Computed values

1. KScSe₂, slab model of the (112̄0) surface, ~14 Å thick, indexed on the ordered crystal's axes, outermost K replaced by Ag: LDA theoretical minimum vertical band gap 1.241 eV
2. HS₂Ta (R3m), 2D sheet, 1-layer: HSE12 theoretical minimum vertical band gap 3.968 eV
3. Ca₂CrN₃ (P1̄): HSE06 theoretical minimum vertical band gap 2.171 eV
4. Br₂CaHg (R3̄m), (112̄0) facet, 10.4 Å thick film: r2SCAN theoretical minimum vertical band gap 3.228 eV
5. CaO₃Ti (R3̄), (101̄1) facet, 13.1 Å thick film: LDA theoretical minimum vertical band gap 3.671 eV; vs lab value: bulk CaO3Ti (orthorhombic perovskite, Pnma): smallest direct gap = 3.5 eV (Gamma-Gamma, approximate)
6. KNO₂ (P2₁/c), (001) facet, 16.8 Å thick film: HSE12s theoretical minimum vertical band gap 5.001 eV
7. AgCuIn₂Se₄ (I4̄2m), (100) facet, 5.9 Å thick film: PBEsol theoretical minimum vertical band gap 0.474 eV; vs lab value: AgCuIn2Se4 (alloy, I-42d): band gap = 1.09 eV (film, 300 K, optical transmission)
8. Ag₂KPSe₄ (I4̄2m), (100) facet, 10.3 Å thick film: HISS theoretical minimum vertical band gap 2.382 eV
9. Sr2SiF8 (C2/m), (001) surface, 13.1 Å film: HSE06 theoretical minimum vertical band gap 7.248 eV
10. PbSe (P6₃/mmc), (101̄0) facet, 10.9 Å thick film: HSE06 theoretical minimum vertical band gap 0.662 eV; vs lab value: bulk PbSe (rocksalt, Fm-3m): smallest direct gap = 0.29 eV (300 K, direct)
11. Ge₆Se₈Sn (R3̄), 2D sheet, 1-layer: r2SCAN+rVV10 theoretical minimum vertical band gap 1.065 eV
12. Ga₆S₂SeTe₃ (Cm): HSE06+D3(BJ) theoretical minimum vertical band gap 1.796 eV
13. chalcopyrite N₂SnZn (I4̄2d), (110) facet, 8.4 Å thick film: HSE12 theoretical minimum vertical band gap 1.833 eV
14. SnGe2 (Cmcm), (001) surface, 3.4 Å film, hydrogen-capped: r2SCAN theoretical minimum vertical band gap 0.299 eV
15. Fr2Na3I5 (C2/m), (010) surface, 9.9 Å film: PBEsol theoretical minimum vertical band gap 2.939 eV
16. CdSe₂Zn (Pmn2₁), (100) facet, 6.2 Å thick film: r2SCAN theoretical minimum vertical band gap 2.361 eV; vs lab value: bulk CdSe2Zn (alloy, F-43m): band gap = 2.1 eV (experimental value quoted from Adachi's 2009 compilation)
17. MgO₃Zn₂ (Pmn2₁), (010) facet, 9.6 Å thick film: PBEsol theoretical minimum vertical band gap 1.390 eV; vs lab value: MgO3Zn2 (alloy, P63mc): band gap = 3.99 eV (film, optical transmission)
18. SSeW (Pm), 2D sheet, number of layers: 4: HISS theoretical minimum vertical band gap 2.019 eV, orientationally averaged effective hole mass (harmonic average) 0.723 m_e; vs lab value: SSeW (alloy, P63/mmc): optical gap = 1.77 eV (1 layer, micro-photoluminescence peak)
19. F₅KNaNbO (P4/nmm), (100) facet, 6.0 Å thick film: PBEsol theoretical minimum vertical band gap 4.890 eV
20. Nb₂Te₃ (P2₁/m), (110) facet, 9.5 Å thick film: PBEsol (remark: doubtful: the gap is so narrow that the bands may be crossed or inverted) theoretical minimum vertical band gap 0.168 eV
21. AlAs₂Ga₂P (Imm2): PBEsol theoretical minimum vertical band gap 1.274 eV
22. O₂Sr (Immm), (100) facet, 18.9 Å thick film: HISS theoretical minimum vertical band gap 4.126 eV
23. BiInSe₂ (R3m), (112̄0) facet, 8.4 Å thick film: HSE06 theoretical minimum vertical band gap 1.879 eV
24. Mg₆SSe₅ (C2/m), (010) facet, 17.2 Å thick film: HSE06 theoretical minimum vertical band gap 2.055 eV